compound  space group  theory  result  measured
PtAg3  Pm-3m  DFT (r2SCAN)  volume 16.6 Å^3/atom  -
BaPtSb  P-6m2  r2SCAN+rVV10  magnetization M 0.00 μB/atom  -
Rb2SnAs2  Ibam  an independent-particle absorption spectrum (r2SCAN+rVV10, shifted to HSE06's gap)  electronic contribution to the relative permittivity at the independent-particle level 6.47; polarization anisotropy of the absorption onset 0.02 eV; computed absorption onset relative to the band gap 0.38 eV  -
NbTeI  C2/m  r2SCAN+rVV10  magnetization M 0.00 μB/atom  -
Sn(NH3)2Br2  Imm2  DFT (r2SCAN)  ion-clamped dielectric constant (r²SCAN) 4.04  -
MgIn3AsTe4  Cm  DFT (PBE)  crystal density 4.96 g/cm3; formation energy with respect to competing phases 40 meV per atom; E_coh per atom 2.74 eV/atom; density of states at the Fermi level 0.01 per eV per atom  -
r-BS  R-3m  r2SCAN+rVV10  largest principal effective mass of holes 1.71 mₑ; energy separation to the next band at the valence band maximum 1.80 eV; smallest splitting between the lowest and next conduction bands near the conduction band minimum 0.46 eV; minimum VB1–VB2 splitting over states near the VBM 1.72 eV  hole mass 0.93 m_e (in the basal plane, 295 K, micro-ARPES)
PbNb6Se8  P-3  r2SCAN+rVV10  crystal density 7.61 g/cm3; formation energy with respect to competing phases 4 meV per atom; E_coh per atom 5.31 eV/atom; density of states at the Fermi level 0.16 per eV per atom  -